{"formula": "K2ReF4Cl2", "sg": "P4/mmm", "case": "at 1.5 GPa", "xc": "PBE", "computed Eg [eV]": 0.00}
{"formula": "strontium aluminum niobate", "sg": "No. 123", "case": "biaxially strained by -3% in the (100) plane", "xc": "B3LYP", "computed Eg [eV]": 2.08}
{"formula": "La3Pt2", "sg": "No. 148", "case": "constrained to the La3Rh2 lattice", "xc": "r2SCAN", "computed Eg [eV]": 0.00}
{"formula": "ordered Ge0.5Si0.5O2", "sg": "No. 8", "case": "25% unlike-species pairs, Cm ordering", "xc": "HSE06", "computed Eg [eV]": 5.75}
{"formula": "o-hafnium(IV) oxide", "sg": "No. 29", "xc": "r2SCAN+rVV10", "computed Eg [eV]": 4.93, "measured": "HfO2 (P21/c): band gap = 5.9 eV"}
{"formula": "Cr2Se2Te", "sg": "No. 160", "xc": "vdW-DF2", "computed Eg [eV]": 0.00}
{"formula": "Sc2InN3", "sg": "No. 71", "xc": "PBE0", "computed Eg [eV]": 2.96}
{"formula": "PtInSn", "sg": "No. 216", "case": "uniaxially strained by +1.2% along [001]", "xc": "PBEsol", "computed Eg [eV]": 0.00}
{"formula": "Cs2Sn2Cl3Br3", "sg": "No. 115", "xc": "HSE06@PBE", "computed Eg [eV]": 1.24, "measured": "CsSnCl1.5Br1.5 (alloy, Pm-3m): band gap = 2.26 eV (diffuse reflectance)"}
{"formula": "ordered Zr0.5Hf0.5O2", "sg": "No. 123", "xc": "PBE", "computed Eg [eV]": 3.37}
{"formula": "ScPb2TaO6", "sg": "Amm2", "case": "+3.6% biaxial strain in the (010) plane, other dimensions held", "xc": "r2SCAN", "computed Eg [eV]": 3.37}
{"formula": "BeSc2P2Se", "sg": "No. 187", "xc": "HSE06", "computed Eg [eV]": 1.31}
{"formula": "ordered Al0.75Ga0.25N", "sg": "No. 221", "case": "biaxially strained by +2.25% in the (001) plane", "xc": "HSE06@PBE", "computed Eg [eV]": 2.82, "measured": "Al0.75Ga0.25N (alloy, wurtzite, P63mc): band gap = 5.25 eV (film, 300 K, deep-UV photoluminescence)"}
{"formula": "SnGeSb4Te8", "sg": "No. 166", "case": "+1.6% strain along the [11-20] axis, no transverse cell relaxation", "xc": "rVV10", "computed Eg [eV]": 0.17}
{"formula": "GeBiSbSe4", "case": "freestanding sheet", "xc": "rev-vdW-DF2", "remark": "doubtful: the gap is so narrow that the bands may be crossed or inverted", "computed Eg [eV]": 0.05}
{"formula": "In2GaAlS6", "sg": "No. 8", "xc": "LDA", "computed Eg [eV]": 1.17}
{"formula": "Cs2Cu2Cl3Br3", "sg": "No. 8", "xc": "LDA", "computed Eg [eV]": 0.00}
{"formula": "ilmenite-type zinc metagermanate", "case": "+1% equibiaxial strain in (10-10), other strain components zero", "xc": "HSE06@PBE", "computed Eg [eV]": 3.69}
{"formula": "rutile (titanium(IV) oxide)", "xc": "GW (G0W0@PBE)", "computed Eg [eV]": 2.98, "measured": "band gap = 3.0 eV (rutile, direct)"}
{"formula": "Sc2TaNbSe6", "sg": "No. 146", "case": "biaxially strained by +2% in the (0001) plane", "xc": "PBE", "computed Eg [eV]": 0.00}
{"formula": "CuBiSbCl", "sg": "P3m1", "case": "on the lattice of CuBiAsCl", "xc": "revPBE+D3", "computed Eg [eV]": 0.00}
{"formula": "Cs4InVP4", "sg": "No. 23", "case": "+6.75% shear, axes [010] and [100]", "xc": "r2SCAN0", "remark": "doubtful: the step to a band edge, which was taken from another method's bands, may not hold here", "computed Eg [eV]": 2.20}
{"formula": "monoclinic GaAlO3", "sg": "No. 12", "case": "-3% equibiaxial strain in (001), other strain components zero", "xc": "HSE06@PBE", "computed Eg [eV]": 5.70, "measured": "GaAlO3 (alloy, R-3c): band gap = 6.45 eV (film, XPS energy-loss onset)"}
{"formula": "TaNbSe5", "sg": "Amm2", "case": "at 0.5 GPa", "xc": "PBE", "computed Eg [eV]": 0.00}
{"formula": "Pb2SnGe", "sg": "P-4m2", "case": "-3% uniaxial strain along [110], other dimensions held", "xc": "LAK", "computed Eg [eV]": 0.00}
{"formula": "Cd6S3Se2Te", "sg": "No. 8", "case": "uniaxially strained by +1% along [100]", "xc": "r2SCAN", "computed Eg [eV]": 0.87}
{"formula": "cesium hexachlorobismuthate(III)", "sg": "No. 225", "xc": "HSE06@PBE", "computed Eg [eV]": 4.86}
{"formula": "wurtzite zinc monoselenide", "xc": "HSE06@PBE", "computed Eg [eV]": 2.17, "measured": "band gap = 2.8 eV (wurtzite)"}
{"formula": "AlAs", "sg": "Pa-3", "xc": "PBE", "computed Eg [eV]": 0.31, "measured": "AlAs (phase not stated): band gap = 2.24 eV (4 K)"}
{"formula": "hafnium(IV) sulfide", "sg": "No. 164", "case": "constrained to the HfSe2 lattice", "xc": "HSE06", "computed Eg [eV]": 2.13, "measured": "unstrained HfS2 (P-3m1): band gap = 2.0 eV (indirect)"}
{"formula": "Lu2AsBi", "sg": "No. 166", "xc": "SCAN", "computed Eg [eV]": 0.00}
{"formula": "diindium trisulfide", "sg": "No. 166", "xc": "HSE06@PBE", "computed Eg [eV]": 1.21, "measured": "In2S3 (β, I41/amd): band gap = 2.1 eV (indirect)"}